DFT results

Crystal	Symmetry	System	Method	Mean atomic volume [Å³/atom]	expt.
monoclinic Mo₂HfN₃	C2/m	uniaxial strain ε = +0.8% along [010]	PET-OMat-S (machine-learned potential)	10.8	-
monoclinic Mo₂WTa	P2/m	-	RPBE	16.6	-
In2GaAlSb4	Pm	-	PBEsol	31.7	-
CoAuAs2S2	P21	-1.5% biaxial strain in the (010) plane	PET-OMat-S (machine-learned potential)	16.9	-
trigonal SiGe	P3m1	biaxial ε∥ = +1.5%, (0001) plane	Tersoff (force field)	21.8	-
trigonal Zn₃CdO₄	P3m1	-	PBE	13.5	-
cubic ZnLiN	F4̄3m	-	PET-OMat-S (machine-learned potential)	10.0	volume = 9.67 Å³/atom (diffraction)
tetragonal Ge₄SnS₃Te₂	I4mm	-	r2SCAN	25.5	-
rock-salt ScSb	Fm-3m	-	SevenNet-0 (machine-learned potential)	25.9	volume = 25.05 Å³/atom (diffraction)
InNiAu2Sn2	Immm	-	PBEsol	19.2	-
trigonal Ga₂InSb₃	P3m1	pressurized to 1.5 GPa	PET-OMAD-S (machine-learned potential)	29.6	-
Mg2SnSe2Te	P3m1	at 1.5 GPa	PET-MAD-S 1.6 (machine-learned potential)	24.0	-